First-principles data

rhombohedral CaY₂ZrO₆ (space group R3, No. 146), [0001]–[11-20] shear strain: +2.25% | r²SCAN (remark: doubtful) | hole mass (harmonic mean over directions): 2.852 m_e
orthorhombic MnBAsO (space group Pmc2₁, No. 26), P = 6 GPa | PBEsol | largest spin moment on one atom: 3.164 μB
cubic RbKHgTe (space group F-43m, No. 216) | PBEsol | elastic constant C44: 12.29 GPa | Poisson's ratio (Hill average): 0.257 | longitudinal speed of sound in a polycrystal: 2.367 km/s | transverse speed of sound in a polycrystal: 1.354 km/s | elastic Debye temperature: 135.8 K
MnV2B4 (space group Immm), on the lattice of MnFe2B4 | PBEsol | net moment: 0.19 μB per atom
D022 TaPd3 (space group I4/mmm), +0.5% biaxial strain in the (110) plane | PBEsol | volume: 15.1 Å³ per atom [measured: unstrained TaPd3 (I4/mmm): volume 15.01 Å³/atom (diffraction)]
L10 NiFe, uniaxial [110] strain of +1.5% | PBEsol | net moment: 1.58 μB per atom [measured: unstrained NiFe (alloy, Fm-3m): saturation moment per atom 1.64 μB (magnetic induction)]
tetragonal AgHg₅Cu (space group I4mm, No. 107) | MACE-MPA-0 (machine-learned potential) | energy of formation: 0.13 eV per atom
AuCu (space group Pm-3m), -1.2% biaxial strain in the (001) plane | AM05 | density of states within about 0.2 eV of the Fermi level: 0.294 states/eV per atom | mean Fermi velocity: 11.10 10⁵ m/s | mean in-plane stress, positive in tension: 0.621 GPa
tetragonal Ta₂RuCo (space group P4/mmm, No. 123), P = 8 GPa | WC | net moment: 0.00 μB per atom
triclinic CH₃N₃O₂Se (space group P-1, No. 2), at the lattice parameters of CH₃N₃O₂S | LDA | theoretical band gap: 3.37 eV
kesterite Cu2ZnSiS4 (space group I-4) | PBEsol | hole mass (harmonic mean over directions): 0.890 m_e | shear modulus (Hill average): 38.14 GPa | Young's modulus (Hill average): 100.4 GPa | elastic constant C11: 123.7 GPa | elastic constant C12: 73.35 GPa
Ti4PdCu (space group P4/mmm) | EAM (force field) (remark: doubtful: it relaxed to a cell whose proportions differ from the given one's by over 8%) | lowest optical phonon at the zone centre (negative if imaginary): 101.4 cm⁻¹
monoclinic Ba₃Al₂GeSi (space group C2/c, No. 15) | optPBE-vdW | volume: 32.0 Å³ per atom
orthorhombic Lu₂ScNbO₇ (space group Cmcm, No. 63) | HSE06 | theoretical smallest direct gap: 4.321 eV
PuSb (space group Fm-3m), +0.75% biaxial strain in the (001) plane | HSE06 | density of states within about 0.2 eV of the Fermi level: 0.174 states/eV per atom | spin polarisation near the Fermi level: 55.96 % | largest spin moment on one atom: 4.822 μB [measured: unstrained PuSb (Fm-3m): ordered moment 0.75 μB (single crystal, for Pu, neutron diffraction)]
orthorhombic WSTe (space group Aem2, No. 39) | HSE06 | theoretical band gap: 0.00 eV
orthorhombic AgInTe₂ (space group Pmn2₁, No. 31) | MACE-MPA-0 (machine-learned potential) | volume: 35.1 Å³ per atom [measured: AgInTe2 (I-42d): volume 33.02 Å³/atom (diffraction)]
C6H8N8O8 (space group C2/m) | LDA | hole mass (harmonic mean over directions): 1.399 m_e
CaB2GeO6 (space group R-3) | r²SCAN | lattice constant a: 4.718 Å | lattice constant c: 15.65 Å | density: 3.804 g/cm³ | mean distance to the nearest neighbour: 1.529 Å
chalcopyrite CuGaTe₂, uniaxial [100] strain of +1.5% | HSE06 | volume: 27.8 Å³ per atom
orthorhombic Pt₅Au (space group Cmmm, No. 65) | LAK | density of states within about 0.2 eV of the Fermi level: 1.280 states/eV per atom
tetragonal AuHg₂GaTe₄ (space group I-42m, No. 121) | PBEsol | energy of formation: -0.16 eV per atom
tetragonal BaAg₂As₂ (space group I4/mmm, No. 139), P = 1 GPa | r²SCAN | lattice constant a: 4.547 Å | lattice constant c: 11.21 Å | density: 7.208 g/cm³ | mean distance to the nearest neighbour: 2.821 Å | shortest distance from Ag to its first shell of neighbours: 2.727 Å | longest distance from Ag to its first shell of neighbours: 2.727 Å [measured: BaAg2As2 (I4/mmm) at ambient pressure: a = 4.603, c = 10.867 Å (295 K, diffraction)]
MnFeCo2Ni (space group Fmm2) | PBEsol | lattice constant a: 2.793 Å | lattice constant b: 3.885 Å | lattice constant c: 19.59 Å | density: 8.976 g/cm³ | mean distance to the nearest neighbour: 2.393 Å | shortest distance from Co to its first shell of neighbours: 2.393 Å
Fe2Pt5Zn (space group I4/mmm), spins alternating (110) planes | HSE12 | net moment: 0.00 μB per atom
trigonal NbMn₈Co₃ (space group P3m1, No. 156) | r²SCAN (remark: doubtful) | elastic constant C44: 57.36 GPa | largest spin moment on one atom: 3.309 μB
tetragonal Na₂NiH₄ (space group I4/mmm, No. 139) | PBEsol | lattice constant a: 3.435 Å | lattice constant c: 11.41 Å | density: 2.680 g/cm³ | mean distance to the nearest neighbour: 1.844 Å
hexagonal Mg₂LaZnP₃ (space group P6₃/mmc, No. 194) | HSEsol | theoretical band gap: 1.08 eV
W3Co2Al3 (space group P-62m), on the lattice of Ti3Co2Al3 | r²SCAN | mean distance to the nearest neighbour: 2.560 Å | mean distance from the W site to its 12 nearest neighbours: 2.729 Å
monoclinic PdOF₃ (space group C2/m, No. 12) | LDA (remark: doubtful: it includes the strain energy of another functional's geometry) | energy of formation: -0.96 eV per atom
tetragonal TiCo (space group P4/mmm, No. 123), at the lattice parameters of TiIr | WC | net moment: 0.00 μB per atom
cubic VPd₃ (space group Pm-3m, No. 221), uniaxial [001] strain of +3% | BEEF-vdW (remark: doubtful) | mean Fermi velocity: 2.135 10⁵ m/s